Within HISS, Ca2Ti3O8 [C2/m] is found to have a theoretical smallest direct gap of 5.500 eV.
Within r2SCAN+D3(BJ), Na substituting for Ba in Ba3GeO5 [P-43m] (1 in 12) is found to have a net spin moment of the cell of 1 μB and a largest spin moment on one atom of 0.307 μB.
Within r2SCAN, a neutral La vacancy defect in SrLaCoH6 [F-43m, No. 216] (36-site supercell) (remark: doubtful) is found to have a net spin moment of the cell of 5 μB.
Substitutional F on the O site (site 2 of 4) in iron(III) niobate (FeNbO4) [C2/m, No. 12] (site fraction 1/24) was studied in HSE06 (remark: not the ground state), where its theoretical widest gap near the Fermi level equals 1.514 eV, its theoretical gap between filled and empty levels equals 1.108 eV, its net spin moment of the cell equals 29 μB and its largest spin moment on one atom equals 4.143 μB. As measured, undoped FeNbO4 (alloy, Pbcn) has a band gap of 2.08 eV (photoelectrochemical spectral response).
Cd3HgZnS5(11-20) [R3m, No. 160] (slab thickness = 4.1 Å) was studied in PBEsol+D3 (remark: doubtful: it includes the strain energy of another functional's geometry), where its surface energy equals 0.55 J/m².
beta-rubidium silanide(010) (slab thickness = 13.4 Å) was studied in LDA, where its theoretical smallest direct gap equals 2.167 eV.
Within r2SCAN, a neutral S vacancy defect (site 1 of 3) in TiSn3S7Se [R3m, No. 160] (24-site supercell) is found to have a theoretical widest gap near the Fermi level of 0.214 eV and a theoretical gap between filled and empty levels of 0.214 eV.
NbCoAl5 [P4/mmm] was studied in PBEsol, where its volume equals 15.1 Å³ per atom.
Mg2Al3InTe8 [Pm, No. 6] was studied in PBEsol, where its mean electron effective mass equals 0.18 electron masses.
A neutral Sn-on-Ag antisite defect (next to 2 Ag, 8 Pd and 2 Sn) in Pd6Ag5Sn [P2/m, No. 10] (24-site supercell) was studied in HSE06, where its density of states within about 0.4 eV of the Fermi level equals 0.250 states/eV per atom.
A (001)-oriented surface of uranium arsenide (UAs) [Fm-3m, No. 225] (slab thickness = 11.4 Å) was studied in r2SCAN (remark: doubtful: it includes the strain energy of another functional's geometry), where its surface energy equals 0.80 J/m².
Within BEEF-vdW, a slab model of the (001) surface of manganese dioxide (MnO2) (thickness ≈ 10 Å, Se substituted for the outermost O) is found to have a work function of 5.58 eV.
Be2Si2As3P [C2] was studied in r2SCAN, where its bulk modulus equals 88 GPa.
A neutral Hf vacancy defect in Y2HfP3 [I4/mmm, No. 139] (pure-element reservoirs, 30-atom supercell) was studied in r2SCAN, where its formation energy equals 3.44 eV.
Li substituting for Mg in MgW2O6 [Pmn21] (1 in 4) was studied in r2SCAN, where its lattice constant a equals 7.461 Å, its lattice constant b equals 5.362 Å, its lattice constant c equals 5.154 Å, its mean distance from the doped site to its 6 nearest neighbours equals 2.340 Å and its change in volume per atom equals -0.233 %.
Co4Pd8Ni3Pt [R3m, No. 160] was studied in PBEsol, where its theoretical band gap equals 0.00 eV.